First-principles data

We ran PET-MAD-S 1.6 (machine-learned potential) on HfMoC (P31m) and found that its B_0 is 222 GPa.
We ran PET-OMat-S (machine-learned potential) on Ta8Nb2C5 (C2/m) and found that its B_0 is 228 GPa.
In experiments on HgS (P3221), the bulk modulus is 19.4 GPa (powder, high-pressure X-ray diffraction to 20 GPa). When HgS (P63mc) is calculated with Stillinger-Weber (force field), the B_0 is 69 GPa.
Measurements on LaAs (Fm-3m) find a bulk modulus of 92 GPa. We ran PBE+D4 on rock-salt LaAs (Fm-3m) and found that its B_0 is 70 GPa.
When Au3La (P4/mmm) is calculated with PBEsol, the B_0 is 106 GPa.
We ran PET-OMat-S (machine-learned potential) on Ru2FeV (Fm-3m) and found that its B_0 is 207 GPa.
In the lab, InP (Fm-3m) shows a bulk modulus of 130 GPa (6-coordinate, high-pressure phase). When rock-salt InP is calculated with PET-MAD-S 1.6 (machine-learned potential), the B_0 is 78 GPa.
We ran r2SCAN on In5P3Bi2 (I-4m2) (on the lattice of In5P3Sb2) and found that its B_0 is 61 GPa.
When Fe2PtNi9 (P4/mmm) is calculated with PET-OMat-S (machine-learned potential), the B_0 is 186 GPa.
We ran PET-OMat-S (machine-learned potential) on Cd3PBi (Cmme) and found that its B_0 is 38 GPa.
We ran PET-MAD-S 1.6 (machine-learned potential) on SrTaNO2 (Pmc2_1) and found that its B_0 is 148 GPa.
Experiment gives SiO2 (P42/mnm) a bulk modulus of 288 GPa (stishovite, isothermal, static compression). We ran CHGNet 0.3.0 (machine-learned potential) on stishovite (SiO2) (P4_2/mnm) and found that its B_0 is 208 GPa.
In experiments on ScN (Fm-3m), the bulk modulus is 221 GPa (powder, synchrotron XRD in a diamond anvil cell to 53.9 GPa). We ran MACE-MPA-0 (machine-learned potential) on rock-salt ScN (Fm-3m) and found that its B_0 is 191 GPa.
When ordered Hg0.25Mg0.75S (P3m1) is calculated with SevenNet-0 (machine-learned potential), the B_0 is 51 GPa.
We ran LDA on Zn2SeTe (P3m1) and found that its B_0 is 61 GPa.
When NbP2 (I4/mmm) (on the lattice of NbAs2) is calculated with MACE-MPA-0 (machine-learned potential), the B_0 is 67 GPa.
When AgCu3Co2Sb2 (R3m) is calculated with MACE-MPA-0 (machine-learned potential), the B_0 is 79 GPa.
When Sb (R-3m) is measured, the bulk modulus is 41.1 GPa (298 K). We ran PBEsol on rhombohedral Sb and found that its B_0 is 45 GPa.
We ran PET-MAD-S 1.6 (machine-learned potential) on HfTa2Nb2C5 (R-3m) and found that its B_0 is 254 GPa.
We ran PET-OMAD-S+D3(BJ) (machine-learned potential) on CuGaBr4 (P2/m) and found that its B_0 is 28 GPa.
We ran PET-OMAD-S (machine-learned potential) on Sc4InAlN6 (Cm) and found that its B_0 is 204 GPa.
We ran PET-OMat-S (machine-learned potential) on Mg3ZnSe4 (Pm-3m) and found that its B_0 is 58 GPa.
When LuGaAl2O6 (R3) is calculated with MACE-MPA-0 (machine-learned potential), the B_0 is 190 GPa.
We ran SevenNet-l3i5 (machine-learned potential) on Zr3NbO8 (Pmmm) and found that its B_0 is 257 GPa.